{"compound": "OsMnBaO6", "space_group": "P-31m, trigonal", "method": "DFT (PBEsol)", "atomic volume [Å3/atom]": 14}
{"compound": "rhombohedral V2O3", "system": "ε_[11-20] = +3%, uniaxial", "method": "DFT (PBEsol)", "remark": "doubtful", "atomic volume [Å3/atom]": 10, "measured": "unstrained V2O3 (R-3c): volume 9.86 Å³/atom (diffraction)"}
{"compound": "NbV2Sn", "space_group": "Ama2", "method": "HISS+SOC", "atomic volume [Å3/atom]": 16}
{"compound": "Co2PtPdNi4", "space_group": "Pmm2", "method": "EAM (force field)", "atomic volume [Å3/atom]": 12}
{"compound": "HfNiGa2", "space_group": "Cmcm", "method": "r2SCAN meta-GGA", "atomic volume [Å3/atom]": 15, "measured": "HfNiGa2 (I4mm): volume 15.16 Å³/atom (diffraction)"}
{"compound": "GaMn4", "space_group": "I4/m, tetragonal", "method": "DFT (PBEsol)", "atomic volume [Å3/atom]": 11}
{"compound": "Al2Mo3C", "space_group": "P4132, cubic", "method": "r2SCAN meta-GGA", "atomic volume [Å3/atom]": 13}
{"compound": "BiAuF6", "space_group": "Fm-3m, cubic", "method": "SevenNet-l3i5 (machine-learned potential)", "atomic volume [Å3/atom]": 21}
{"compound": "BiSr2SbO2S3", "space_group": "P-1, triclinic", "system": "ordered P-1 structure with 80% unlike-atom pairs", "method": "MACE-MPA-0 (machine-learned potential)", "atomic volume [Å3/atom]": 23}
{"compound": "Sn3Pd8", "space_group": "C2/m, monoclinic", "method": "r2SCAN+D3(BJ)-ATM", "atomic volume [Å3/atom]": 16}
{"compound": "InGa6N2As5", "space_group": "Cm, monoclinic", "method": "r2SCAN meta-GGA", "atomic volume [Å3/atom]": 20}
{"compound": "CsLaS2", "space_group": "R-3m", "method": "r2SCAN meta-GGA", "atomic volume [Å3/atom]": 33}
{"compound": "Mo4W2Nb", "space_group": "C2/m, monoclinic", "system": "ε_[001] = -0.8%, uniaxial", "method": "PET-MAD-S 1.6 (machine-learned potential)", "atomic volume [Å3/atom]": 16}
{"compound": "Cs2Au2HfSe4", "space_group": "C222", "method": "DFT (PBEsol)", "atomic volume [Å3/atom]": 30}
{"compound": "Co7Cr", "space_group": "P4/mmm, tetragonal", "system": "+1.5% (001) biaxial strain", "method": "r2SCAN meta-GGA", "remark": "doubtful", "atomic volume [Å3/atom]": 11}
{"compound": "TiSe2", "space_group": "R-3m", "system": "at 8 GPa", "method": "r2SCAN+D3(BJ)", "atomic volume [Å3/atom]": 20, "measured": "TiSe2 (P-3m1) at ambient pressure: volume 21.60 Å³/atom (diffraction)"}
{"compound": "TiAg2BaSSe3", "space_group": "Cm, monoclinic", "method": "DFT (PBEsol)", "atomic volume [Å3/atom]": 25}
{"compound": "MgK2Cl2I2", "space_group": "I4/mmm, tetragonal", "system": "external pressure of 2 GPa", "method": "r2SCAN meta-GGA", "atomic volume [Å3/atom]": 29}
{"compound": "GaPtSr", "space_group": "P213, cubic", "method": "DFT (PBEsol)", "atomic volume [Å3/atom]": 25}
{"compound": "C6H8Cl4Hg2N2", "space_group": "P-1", "method": "PET-MAD-S 1.6+D3(BJ) (machine-learned potential)", "atomic volume [Å3/atom]": 14, "measured": "volume 13.95 Å³/atom (100 K, diffraction)"}
{"compound": "Mg2PbSeTe2", "space_group": "P3m1, trigonal", "system": "external pressure of 2 GPa", "method": "vdW-DF3-opt2", "atomic volume [Å3/atom]": 33}
{"compound": "Bi2Sc2TeSe", "space_group": "P4mm, tetragonal", "method": "PET-OMAD-S (machine-learned potential)", "atomic volume [Å3/atom]": 25}
{"compound": "O", "space_group": "P42/mnm, tetragonal", "system": "external pressure of 3 GPa", "method": "PBEsol+D3", "atomic volume [Å3/atom]": 14}
{"compound": "Ag2Lu", "space_group": "P6/mmm, hexagonal", "method": "r2SCAN meta-GGA", "atomic volume [Å3/atom]": 21}
{"compound": "Sc2GeBr2", "space_group": "R-3m, rhombohedral", "method": "rev-vdW-DF2", "atomic volume [Å3/atom]": 24}
{"compound": "HfSi", "space_group": "Cmmm, orthorhombic", "method": "r2SCAN meta-GGA", "atomic volume [Å3/atom]": 17, "measured": "HfSi (Pnma): volume 16.97 Å³/atom (diffraction)"}
{"compound": "HfRu6Ge4", "space_group": "P-6m2, hexagonal", "method": "PET-OMat-S (machine-learned potential)", "atomic volume [Å3/atom]": 15}
{"compound": "Na5BiO5", "space_group": "C2/m", "method": "r2SCAN meta-GGA", "atomic volume [Å3/atom]": 14}
{"compound": "HfPd5", "space_group": "Cmmm", "method": "PET-OMat-S (machine-learned potential)", "atomic volume [Å3/atom]": 16}
{"compound": "ScMn2Zn4", "space_group": "I4/mmm", "method": "MACE-MPA-0 (machine-learned potential)", "remark": "not the ground state", "atomic volume [Å3/atom]": 15}
{"compound": "GaTaO4", "space_group": "Pnc2", "method": "r2SCAN meta-GGA", "atomic volume [Å3/atom]": 11}
{"compound": "Sn7Ge4Si", "space_group": "P3m1, trigonal", "method": "DFT (PBEsol)", "atomic volume [Å3/atom]": 29}